Simulation summary

* LiTiCl<sub>3</sub> (R3c): r2SCAN+U+rVV10 density 2.64 g/cm³
* Sm4Ni4O11 (P-1): r2SCAN+U volume 11.6 Å³/atom
* Rb<sub>3</sub>Bi<sub>2</sub>Br<sub>9</sub> (P321): r2SCAN+rVV10 net magnetic moment 0.00 μB/atom
* KNaPd<sub>2</sub>S<sub>4</sub> (P2<sub>1</sub>/m): r2SCAN+rVV10 net magnetic moment 0.00 μB/atom
* Ni<sub>2</sub>O<sub>3</sub> (R-3c): r2SCAN meta-GGA volume 8.9 Å³/atom
* LiCo<sub>2</sub>O<sub>4</sub> (C2/c): r2SCAN+U+rVV10 formation energy -1.38 eV/atom
* Li<sub>2</sub>FeO<sub>3</sub> (Immm): r2SCAN+U density 3.91 g/cm³, energy above competing phases 36 meV/atom, states at Fermi level 0.10 per eV per atom
* LiCaVO4 (I-4): r2SCAN+U volume 12.2 Å³/atom
* LiAlO<sub>2</sub> (P6<sub>3</sub>mc): r2SCAN meta-GGA energy above competing phases 40 meV/atom
* Ta3ReS6 (Pm): r2SCAN meta-GGA volume 17.4 Å³/atom
* Cs<sub>2</sub>MgSn (Cmcm): HSE06 hybrid DFT theoretical least direct gap 0.69 eV
* TiOF2 (P-6m2): r2SCAN meta-GGA formation energy -3.53 eV/atom
* Li7Ag5Se6 (C2): r2SCAN meta-GGA formation energy -0.87 eV/atom
* Mo<sub>2</sub>ReSi<sub>6</sub> (I4/mmm): r2SCAN meta-GGA net magnetic moment 0.00 μB/atom
* ThFe<sub>2</sub>B<sub>2</sub> (I4/mmm): r2SCAN meta-GGA largest atomic moment 1.58 μB, magnetisation 0.00 T, size of the spin polarisation at Fermi level 0.0 %, lead of parallel spins over the best other order -17 meV per magnetic atom
* Ruddlesden–Popper Sr<sub>2</sub>FeO<sub>3</sub>F: DFT (PBE) volume 14.2 Å³/atom; vs measured: volume 13.95 Å³/atom (diffraction)